Compound  Symmetry  System  Theory  Remark  Result  observed
Mo3Co2N  P4132  dilute Si solute  r²SCAN  it replaces Co; with a chemical potential of 0.0 eV for the replaced atom  heat of solution from its element -1.35 eV  -
Mg$_2$InSbN$_4$  Pmn2$_1$, orthorhombic  C on the N site, crystallographic site 2a located at 0, 0.35, 0.1  DD-RSH-CAM  -  transition level above valence band (+3/+2) 1.40 eV; transition level below conduction band (+3/+2) 1.29 eV; transition level above valence band (0/-1) 2.21 eV; transition level below conduction band (0/-1) 0.48 eV  -
LiBa$_2$GaS$_4$  P2$_1$/m, monoclinic  (001) surface, Ba-terminated, with S beneath, from the bulk band edges  r2SCAN+rVV10  -  electron affinity 1.78 eV  -
Mg$_4$Te$_3$S  Pmn2$_1$, orthorhombic  S-site vacancy  DD-RSH-CAM  further charges may be stable  transition level above valence band (+2/0) 1.82 eV; transition level below conduction band (+2/0) 2.21 eV; transition level above valence band (0/-1) 3.47 eV; transition level below conduction band (0/-1) 0.56 eV  -
Zr$_2$SeS$_3$  Pmn2$_1$, orthorhombic  (001) surface, terminated by 2 S, with 2 Zr beneath, from the bulk band edges  r2SCAN+rVV10  -  ionization potential 6.27 eV  ZrS1.5Se0.5 (alloy, P-3m1): ionisation energy = 6.74 eV ((001) face, photoemission threshold)
GaSe  C2/m  Cl on Se's site, site 4i at 0.04 0 0.33  r2SCAN+rVV10 with HSE06 band edges  -  zero phonon line (hole capture at charge -1) 1.38 eV; relaxation energy (hole capture at charge -1) 0.85 eV; mean phonon energy (hole capture at charge -1) 15 meV; lower bound on the Huang Rhys factor (hole capture at charge -1) 57.6; classical barrier to nonradiative capture (hole capture at charge -1) 0.08 eV; emission peak if radiative (hole capture at charge -1) 0.53 eV  -
CsMn(SCN)$_3$  P2$_1$/c, monoclinic  neutral S-site vacancy, Wyckoff position 4e at (0.48, 0.62, 0.84), S-rich limit  r²SCAN  -  unrelaxed formation energy 1.63 eV; change of net moment 0.0 μB  -
CaNb$_2$O$_4$  Pbcm, orthorhombic  N on the O site, 8e (0.01, 0.14, 0.5)  r2SCAN with HSE06 band edges  -  transition level above valence band (0/-1) 0.07 eV; transition level below conduction band (0/-1) 2.02 eV  -
SrCuScSe$_3$  P2$_1$/m, monoclinic  Zr on the Sc site, at the chemical potential limit most favorable to the defect  r2SCAN with HSE06 band edges  -  formation energy with Fermi level in mid gap 0.24 eV  -
α-alumina  R$\bar{3}$c, rhombohedral  pair made of Cl on the O site and Ga on the Al site  HSE  shallow levels aren't counted  highest stable charge 2 e; lowest stable charge -1 e  -
(101)-oriented Ir2TbSi2 surface  I4/mmm, no. 139  terminated by half a plane of Tb, with Ir beneath  r²SCAN  -  outer atoms move out from slab middle (Tb) -0.19 Å  -
LaTaO4  Cmc21  Eu on La's site  HSE  The perfect crystal gains by a distortion that a defect or a carrier set off in another calculation, so it is probably unstable at 0 K, and these numbers are for the undistorted form  transition level above valence band (0/-1) 3.72 eV; transition level below conduction band (0/-1) 1.25 eV  -
MgPdPt$_2$O$_6$  Cmmm, orthorhombic  Pd on the Mg site, μ$_i$ fixed by the host's decomposition phases  r2SCAN with HSE06 band edges  -  formation energy with Fermi level in mid gap 1.08 eV  -
Ga$_4$BiAs$_3$  P$\bar{4}$3m, cubic  (100) surface, terminated by half a layer of BiAs, with 2 Ga beneath  r2SCAN+rVV10  -  surface energy 0.85 J/m²  -
skutterudite Co2Ge3S3  R-3  Ge vacancy, site 18f at 0.01 0.84 0.34  r2SCAN with HSE06 band edges  further charges may be stable  unpaired electrons (charge -1) 3; unpaired electrons (charge -2) 2; unpaired electrons (charge -3) 1  -
wurtzite zinc oxide  -  pair made of Sn on the Zn site and Sn on the Zn site  PBE0  Sn_Zn–Sn_Zn(+4) may not be converged  transition level above valence band (+4/+2) 1.88 eV  -
stannite CZTSe  -  -  r²SCAN  -  nearest neighbours (Cu–Se) 2.41 Å; nearest neighbours (Zn–Se) 2.47 Å; nearest neighbours (Sn–Se) 2.59 Å  -
Zn2TiO4  P4322  Ti on Zn's site, site 4a at 0 0.24 0, in the growth that favours it most  r2SCAN with HSE06 band edges  further charges may be stable  formation energy with Fermi level at valence band top (charge +2) -6.07 eV; formation energy with Fermi level at valence band top (charge +1) -2.83 eV  -
ErMoO4Cl  C2/m  Er vacancy, in the growth that favours it most  r2SCAN with HSE06 band edges  further charges may be stable  formation energy with Fermi level in mid gap 4.76 eV  -
La6Pd13Zn4  Im-3m  dilute Al solute  r²SCAN  it replaces Zn  heat of solution at saturation -0.06 eV; change of volume 0.8 Å³ per solute atom  -
BiInS$_3$  P2$_1$/m, monoclinic  S-site vacancy, 2e (0.75, 0.25, 0.48)  HSE  further charges may be stable  transition level above valence band (+2/0) 1.09 eV; transition level below conduction band (+2/0) 0.87 eV  -
NiPd$_3$Si$_4$  P2$_1$/m, monoclinic  dilute As impurity  r²SCAN  it replaces Si; with a chemical potential of 0.0 eV for the replaced atom  heat of solution from its element 0.61 eV  -
BaGa$_2$Sb$_2$  Pnma, orthorhombic  (100) surface, Ga-terminated, with Ba beneath, from the bulk band edges  HSE  -  ionization potential 3.56 eV  -
aluminum tantalate  C2/m, monoclinic  Ta interstitial  r2SCAN with HSE06 band edges  -  emission width at 300 K (hole capture at charge +3) 0.65 eV  -